Calculated properties

When a 2D form of tellurium(VI) oxide (C2/m, no. 12) (3L) is calculated with HSE06+D3, the conduction-band effective mass is 0.41 mₑ. We ran MVS on the (100) face of SrIr2In2 (I4/mmm, no. 139) (film 9.0 angstroms in thickness) (remark: doubtful) and found that its DOS within ~0.2 eV of EF is 0.389 states/eV per atom. When CuAl2PSe2 (F222, no. 22) is calculated with optB88-vdW, the hole effective mass (harmonic mean over directions) is 0.455 mₑ. When Bi6Cu2SiGeSe14 (P3, no. 143) is calculated with DFT-r2SCAN, the mixing energy relative to Bi3CuSiSe7 and Bi3CuGeSe7 in the P63 structure is 0.214 meV atom⁻¹. When Ru_Y in Y2C3N6 (C2/m, no. 12) (on 1 of 6 sublattice sites) is calculated with PET-OMat-S (machine-learned potential), the substitution energy is 8.17 eV. We ran PET-OMAD-S (machine-learned potential) on Sb_Zn^0 (site 1 of 2) in Zn3GeSb4 (I-42m, no. 121) (32-atom simulation cell, with respect to the elemental phases) and found that its E_form is -0.29 eV. We ran SOGGA on a 2D form of chromic chloride and found that its electron affinity (EA) is 4.57 eV. When the (100) surface of ZrPd2Cu (Pmmn) (9.1 Å film) is calculated with DFT (LDA), the work function φ is 4.70 eV. We ran DFT-r2SCAN on the (110) face of Ni2Ge3O8 (C2/m, no. 12) (film 9.8 angstroms in thickness) and found that its VBM depth below vacuum is 6.60 eV. When the (010) face of TiRu3P2 (Pmc2_1, no. 26) (film 20.4 angstroms in thickness) is calculated with DFT-PBEsol (remark: doubtful: the average over energy may be far from the value at the Fermi level itself, and can even change the other way), the DOS within ~0.2 eV of EF is 0.491 states/eV per atom. When Hg_Ga in YPd8Ga4 (C2/m, no. 12) (on 1 of 8 sublattice sites) is calculated with DFT-r2SCAN, the substitution energy is 1.45 eV. We ran MEAM (force field) on the (11-20) face of Co4Pd (R-3m, no. 166) (film 5.1 angstroms in thickness) and found that its E_surf is 2.09 J/m^2. When the (10-10) face of Na6OTe2 (P-3m1, no. 164) (film 17.6 angstroms in thickness) is calculated with MS0, the electron affinity (EA) is 2.89 eV. When bismuth orthoniobate (I4_1/a, no. 88) is calculated with B3LYP, the calculated largest spacing between adjacent energy levels near the Fermi level is 4.413 eV and the calculated HOMO-LUMO gap is 4.413 eV. As measured, BiNbO4 (Pnna) has a band gap of 3.08 eV (powder, diffuse reflectance). When Heusler ZrNi2Ga (Fm-3m) is calculated with DFT-r2SCAN, the average volume per atom is 13.9 Å^3/atom. In experiments on it, the volume is 14.21 Å³/atom (diffraction). We ran vdW-DF3-opt2 on the (11-20) face of TiIrPt (P6_3/mmc, no. 194) (film 8.7 angstroms in thickness) and found that its work function φ is 5.20 eV. We ran DFT-HSE06 on CdHg4Zn3Te8 (Cm, no. 8) and found that its calculated largest spacing between adjacent energy levels near the Fermi level is 0.634 eV and its calculated HOMO-LUMO gap is 0.634 eV. When W_Nb in A15 Nb3Rh (16.7% W doping) is calculated with WC, the DOS within ~0.4 eV of EF is 0.990 states/eV per atom. We ran DFT-PBEsol on ZrTi2PdNi3P4 (Pm, no. 6) and found that its DOS within ~0.4 eV of EF is 0.443 states/eV per atom and its mixing energy relative to Zr3PdNi3P4 and Ti3PdNi3P4 in the Pm structure is 15.23 meV atom⁻¹. When a 2D form of chromium thiochloride (P3m1, no. 156) (2L) is calculated with HLE17, the maximum local spin moment is 3.424 μ_B. When the (10-10) face of YPo (Fm-3m, no. 225) (film 7.6 angstroms in thickness) is calculated with TM, the work function φ is 3.62 eV. When V_In^0 in In2PBi (I-42d, no. 122) (32 atoms per supercell) is calculated with DFT-HSE06, the calculated HOMO-LUMO gap is 0.000 eV. We ran DFT-r2SCAN on Y5AgS4 (C2/m) and found that its DOS within ~0.4 eV of EF is 0.461 states/eV per atom. When Nb4W5Mo (P4/mmm, no. 123) is calculated with SevenNet-l3i5 (machine-learned potential), the softest optical mode frequency at q = 0 (negative if unstable) is 41.32 cm⁻¹.